DFT results

| crystal | space group | case | functional | remark | result | expt. |
|---|---|---|---|---|---|---|
| tetragonal MgMnO2 | No. 141 | - | PBE+U | - | largest on-site spin moment 4.590 μB | - |
| tetragonal OZn | No. 129 | - | PBE+D3(BJ) | doubtful | DOS within ~0.2 eV of EF 0.054 states/eV per atom | - |
| orthorhombic LaO6RbZr2 | No. 38 | (001) plane strained biaxially by +0.8% | DFT-PBE | - | lattice parameter along the a axis 8.455 angstrom; lattice constant b 5.934 angstrom; c lattice constant 5.912 angstrom; theoretical density 5.630 g/cm^3; nearest-neighbor distance averaged over all atoms 2.207 angstrom; shortest Zr–neighbor distance in the first coordination shell 2.071 angstrom | - |
| trigonal Co2Fe3Pt | No. 164 | keeping the Fe3Co2Ni lattice | DFT-PBEsol | - | total magnetic moment per atom 2.01 μ_B/atom | - |
| tetragonal B2Fe5Ge | No. 140 | - | PET-OMat-S (machine-learned potential) | - | cell volume per atom 10.1 A^3/atom | - |
| trigonal Hf2O6Zr | No. 164 | - | DFT-PBE | - | lattice parameter along the a axis 3.597 angstrom; c lattice constant 8.813 angstrom; theoretical density 9.149 g/cm^3; nearest-neighbor distance averaged over all atoms 2.194 angstrom | - |
| MnFe2Co | Cmmm | +4.5% biaxial strain in the (100) plane, other dimensions held | MEAM (force field) | - | strain-induced change in total energy 49.55 meV atom⁻¹; mean in-plane stress (negative in compression) 13.48 GPa | - |
| ferroelectric LiTaO3 | R3c | - | DFT-PBE | - | enthalpy of formation -2.73 eV/atom | formation enthalpy = -1416 kJ/mol (rhombohedral, powder, 298 K, oxide melt solution calorimetry with thermochemical cycle) |
| BaP2V2O8 | P-3 | - | PBE+U | - | lattice parameter along the a axis 5.311 angstrom; c lattice constant 8.697 angstrom | - |
| InGaAsSb | P3m1 | - | PET-OMat-S (machine-learned potential) | - | lowest optical-branch frequency at the BZ center (negative for an imaginary mode) 35.63 cm-1 | - |
| rhombohedral AgCrTe2 | No. 160 | (0001) plane strained biaxially by +1% | LDA (VWN) | - | largest on-site spin moment 3.091 μB | - |
| trigonal N2SiZn | No. 156 | - | PET-OMAD-S (machine-learned potential) | - | G_VRH 94.20 GPa; VRH Young's modulus 241.0 GPa; elastic stiffness c11 321.1 GPa; elastic stiffness c12 124.0 GPa; elastic stiffness c13 90.27 GPa; elastic stiffness c33 386.6 GPa | - |
| MgSnSb2 | R3m | on the lattice of MgSnBi2 | DFT-r2SCAN | - | calculated bandgap 0.00 eV | - |
| NdGaGe | P-6m2 | - | MACE-MPA-0 (machine-learned potential) | not the ground state | cell volume per atom 22.2 A^3/atom | - |
| TaSi3C2Ge2 | Cmm2 | - | PET-MAD-S 1.6 (machine-learned potential) | - | lowest optical-branch frequency at the BZ center (negative for an imaginary mode) -69.00 cm-1 | - |
| trigonal LaS3Y | No. 156 | +3.6% [0001] uniaxial strain | DFT-PBE | - | mean transverse normal strain -1.087 % | - |
| cubic Al2LiRh | No. 225 | - | DFT-PBEsol | - | enthalpy of formation -0.70 eV/atom | - |
| HfSe6TiZr | - | two-dimensional (2D) nanosheet, in-plane strain: +0.75%, biaxial | DFT-HSE06 | - | calculated bandgap 0.85 eV | - |
| monoclinic Fe7Mn | No. 10 | (001) plane strained biaxially by +1% | PET-OMat-S (machine-learned potential) | - | strain-induced change in total energy 2.014 meV atom⁻¹; mean in-plane stress (negative in compression) 2.817 GPa | - |
| orthorhombic Hf2N5Ta3 | No. 38 | - | DFT-PBEsol | - | enthalpy of formation -1.42 eV/atom | - |
| CuAl2-type NiZr2 | - | - | DFT (LDA) | - | DOS within ~0.2 eV of EF 1.098 states/eV per atom | - |
| wurtzite InSb | - | (0001) plane strained biaxially by +2% | DFT (LDA) | - | calculated bandgap 0.00 eV | unstrained InSb (zincblende, F-43m): band gap = 0.17 eV (300 K) |
| trigonal Cu2NiPdSn4 | No. 164 | - | DFT-PBEsol | - | cell volume per atom 18.2 A^3/atom | - |
| hexagonal F5P | No. 194 | - | r2SCAN+D3(BJ) | - | electron band mass 0.69 mₑ | - |
| orthorhombic ordered Hg0.5Zn0.5O | No. 65 | +1.2% [100] uniaxial strain | DFT-PBE | - | strain-induced change in total energy 0.413 meV atom⁻¹; σ_uniaxial (tensile > 0) 0.773 GPa | - |
| orthorhombic CGe2Si5 | No. 25 | sheared by +3.6% between the [010] and [001] axes | PET-OMat-S (machine-learned potential) | - | strain-induced change in total energy 5.651 meV atom⁻¹; shear stress τ 2.739 GPa | - |
| cubic GaMn3 | No. 225 | +1% equibiaxial strain in (001), other strain components zero | DFT-PBE | not the ground state | calculated bandgap 0.00 eV | unstrained GaMn3 (tetragonal DO22, I4/mmm): band gap = 0 eV (a metal, no gap) |
| cubic CoSiV | No. 216 | (001) plane strained biaxially by -3% | GW (G0W0 from PBEsol) | - | calculated bandgap 0.66 eV | - |
| tetragonal BaHf4O12PbSr2 | No. 139 | +1% equibiaxial strain in (001), other strain components zero | PBE0@PBE | - | calculated minimum direct band gap 5.968 eV | - |
| hexagonal GeIrPd | No. 189 | - | PW91 | - | DOS within ~0.2 eV of EF 0.657 states/eV per atom | - |
| trigonal Cd4Hg2SSe5 | No. 156 | +1% [0001] uniaxial strain | DFT-r2SCAN | - | cell volume per atom 28.7 A^3/atom | - |
| Li2VCoS4 | C2/m | - | SevenNet-0 (machine-learned potential) | - | G_VRH 22.51 GPa; VRH Young's modulus 59.34 GPa | - |